First-principles data

When AlBr3 (C2/m) is calculated with r2SCAN+rVV10 shifted to the HSE06 gap, the static refractive index n(0) is 1.94, the optical permittivity ε_opt is 3.76, the n(589 nm) is 1.98, the static electronic birefringence is 0.046, the double refraction for 589 nm light is 0.052 and the Abbe number is 34.

When Zr4AmCe3O14 (R-3m, No. 166) is calculated with r2SCAN+U shifted to the HSE06 gap, the static refractive index n(0) is 2.02, the optical permittivity ε_opt is 4.06, the n(589 nm) is 2.09, the static electronic birefringence is 0.029, the double refraction for 589 nm light is 0.064 and the direct absorption edge (α = 1 μm⁻¹) is 2.51 eV.

When AlLiOS (Pmc21, No. 26) is calculated with r2SCAN shifted to the HSE06 gap, the static refractive index n(0) is 1.86, the optical permittivity ε_opt is 3.45, the n(589 nm) is 1.89, the static electronic birefringence is 0.091, the double refraction for 589 nm light is 0.102 and the Abbe number is 35.

We ran r2SCAN+rVV10 shifted to the HSE06 gap on orthorhombic ZnSb (Pbca) and found that its static refractive index n(0) is 4.33, its optical permittivity ε_opt is 18.8, its n(589 nm) is 5.29, its static electronic birefringence is 0.909, its double refraction for 589 nm light is 2.237 and its direct absorption edge (α = 1 μm⁻¹) is 0.83 eV. In experiments on ZnSb (Pbca), the refractive index is 4.25 (single crystal, along b, polarised mid-infrared interference fringes).

When FrBa2Nb3O10 (P4/mmm) is calculated with r2SCAN shifted to the HSE06 gap, the static refractive index n(0) is 2.09, the optical permittivity ε_opt is 4.36, the n(589 nm) is 2.15, the static electronic birefringence is 0.025, the double refraction for 589 nm light is 0.014 and the Abbe number is 24.

When HfRb2Sb2O6 (C2/m, No. 12) is calculated with r2SCAN+rVV10 shifted to the HSE06 gap, the static refractive index n(0) is 1.86, the optical permittivity ε_opt is 3.45, the n(589 nm) is 1.91, the static electronic birefringence is 0.091, the double refraction for 589 nm light is 0.107 and the Abbe number is 24.

When V2CdCeO8 (I-4m2, No. 119) is calculated with r2SCAN shifted to the HSE06 gap, the static refractive index n(0) is 2.20, the optical permittivity ε_opt is 4.83, the n(589 nm) is 2.31, the static electronic birefringence is 0.157, the double refraction for 589 nm light is 0.174 and the Abbe number is 12.

When TiMnLu2O6 (P21/c, No. 14) is calculated with r2SCAN+U shifted to the HSE06 gap, the static refractive index n(0) is 2.17, the optical permittivity ε_opt is 4.73, the n(589 nm) is 2.26, the static electronic birefringence is 0.071, the double refraction for 589 nm light is 0.092 and the Abbe number is 17.

When C8H20I4N2O2Pb (C2/c, No. 15) is calculated with r2SCAN shifted to the HSE06 gap+SOC, the static refractive index n(0) is 2.08, the optical permittivity ε_opt is 4.32, the n(589 nm) is 2.14, the static electronic birefringence is 0.189, the double refraction for 589 nm light is 0.109 and the direct absorption edge (α = 1 μm⁻¹) is 1.56 eV.

When NpSrRbBr6 (P-31c, No. 163) is calculated with r2SCAN+rVV10 shifted to the HSE06 gap, the static refractive index n(0) is 1.67, the optical permittivity ε_opt is 2.78, the n(589 nm) is 1.69, the static electronic birefringence is 0.030, the double refraction for 589 nm light is 0.035 and the Abbe number is 39.

We ran r2SCAN shifted to the HSE06 gap on LaH2At (Pmmn) and found that its static refractive index n(0) is 2.63, its optical permittivity ε_opt is 6.92, its n(589 nm) is 2.86, its static electronic birefringence is 0.085, its double refraction for 589 nm light is 0.145 and its Abbe number is 8.3.

When InThNS2 (P4/nmm) is calculated with r2SCAN shifted to the HSE06 gap, the static refractive index n(0) is 2.75, the optical permittivity ε_opt is 7.55, the n(589 nm) is 2.99, the static electronic birefringence is 0.180, the double refraction for 589 nm light is 0.456 and the direct absorption edge (α = 1 μm⁻¹) is 1.77 eV.

When Li2Na3IO6 (C2/m, No. 12) is calculated with r2SCAN shifted to the HSE06 gap, the static refractive index n(0) is 1.67, the optical permittivity ε_opt is 2.78, the n(589 nm) is 1.69, the static electronic birefringence is 0.030, the double refraction for 589 nm light is 0.032 and the Abbe number is 43.

We ran r2SCAN+rVV10 shifted to the HSE06 gap on C10H14ClMnN5O5 (P-1, No. 2) and found that its static refractive index n(0) is 1.88, its optical permittivity ε_opt is 3.55, its n(589 nm) is 2.00, its static electronic birefringence is 0.661, its double refraction for 589 nm light is 0.867 and its direct absorption edge (α = 1 μm⁻¹) is 2.58 eV.

When SrPoB2O6 (R-3, No. 148) is calculated with r2SCAN shifted to the HSE06 gap, the static refractive index n(0) is 1.91, the optical permittivity ε_opt is 3.65, the n(589 nm) is 1.96, the static electronic birefringence is 0.097, the double refraction for 589 nm light is 0.111 and the Abbe number is 28.

When CaRbSb (P4/nmm, No. 129) is calculated with r2SCAN+rVV10 shifted to the HSE06 gap, the static refractive index n(0) is 2.44, the optical permittivity ε_opt is 5.96, the n(589 nm) is 2.88, the static electronic birefringence is 0.014, the double refraction for 589 nm light is 0.031 and the direct absorption edge (α = 1 μm⁻¹) is 2.39 eV.

We ran r2SCAN+U shifted to the HSE06 gap on VAg2F6 (P21/c, No. 14) and found that its static refractive index n(0) is 1.73, its optical permittivity ε_opt is 2.99, its n(589 nm) is 1.77, its static electronic birefringence is 0.081, its double refraction for 589 nm light is 0.097 and its Abbe number is 20.

When C6O3N6 (P63/m, No. 176) is calculated with r2SCAN+rVV10 shifted to the HSE06 gap, the static refractive index n(0) is 1.94, the optical permittivity ε_opt is 3.77, the n(589 nm) is 2.04, the static electronic birefringence is 0.726, the double refraction for 589 nm light is 0.844 and the Abbe number is 12.

We ran r2SCAN+U shifted to the HSE06 gap on CrYO3 (C2/c, No. 15) and found that its static refractive index n(0) is 2.10, its optical permittivity ε_opt is 4.43, its n(589 nm) is 2.15, its static electronic birefringence is 0.043, its double refraction for 589 nm light is 0.043 and its Abbe number is 36.

We ran r2SCAN+rVV10 shifted to the HSE06 gap on Zn(IO3)2·2H2O (P-1, No. 2) and found that its static refractive index n(0) is 1.90, its optical permittivity ε_opt is 3.60, its n(589 nm) is 1.94, its static electronic birefringence is 0.198, its double refraction for 589 nm light is 0.220 and its Abbe number is 31.

We ran r2SCAN shifted to the HSE06 gap on CsRa2Nb3O10 (P4/mmm) and found that its static refractive index n(0) is 2.08, its optical permittivity ε_opt is 4.33, its n(589 nm) is 2.14, its static electronic birefringence is 0.011, its double refraction for 589 nm light is 0.004 and its Abbe number is 24.

We ran r2SCAN shifted to the HSE06 gap+SOC on BiTlF4 (P21/m, No. 11) and found that its static refractive index n(0) is 1.95, its optical permittivity ε_opt is 3.80, its n(589 nm) is 2.01, its static electronic birefringence is 0.102, its double refraction for 589 nm light is 0.124 and its Abbe number is 23.

We ran r2SCAN+rVV10 shifted to the HSE06 gap on BiNaH2F8 (P-1, No. 2) and found that its static refractive index n(0) is 1.48, its optical permittivity ε_opt is 2.20, its n(589 nm) is 1.50, its static electronic birefringence is 0.052, its double refraction for 589 nm light is 0.054 and its Abbe number is 41.

We ran r2SCAN+U shifted to the HSE06 gap on CrInF4 (C2/c, No. 15) and found that its static refractive index n(0) is 1.94, its optical permittivity ε_opt is 3.76, its n(589 nm) is 2.07, its static electronic birefringence is 0.143, its double refraction for 589 nm light is 0.231 and its direct absorption edge (α = 1 μm⁻¹) is 2.59 eV.